Calculated properties

BEEF-vdW predicts that Rh substituting for Ir in Sr3CoIrO6 (R-3c) (1 in 4) has a density of electronic states g(E) within roughly 0.4 eV on either side of the Fermi level of 0.486 states/eV per atom, a spin polarization P close to the Fermi level of -58.13 %, a total spin magnetic moment of the cell of 15.98 μB and a largest local magnetic moment (spin contribution) of 2.643 μB.
r2SCAN gives the V_P^{0} defect (site 3 of 5) in Ga3In3P5As (Pm) (cell size N_atoms = 24) an average outward relaxation of the first-neighbor shell around the defect of -0.079 Å and a max. displacement of host atoms of 0.626 Å.
r2SCANh gives the Ni_In defect in epsilon-In2S3 (substituted fraction x = 1/12) a theoretical largest energy gap near the Fermi level of 1.081 eV, a theoretical highest occupied to lowest unoccupied eigenvalue gap of 0.000 eV, a total spin magnetic moment of the cell of 1 μB and a largest local magnetic moment (spin contribution) of 1.185 μB. When undoped In2S3 (I41/amd) is measured, the band gap is 2.1 eV.
HSE06+D3 gives SnI2O6F2 (P21) a theoretical band-gap energy of 5.0 eV. In experiments on it, the band gap is 4.08 eV.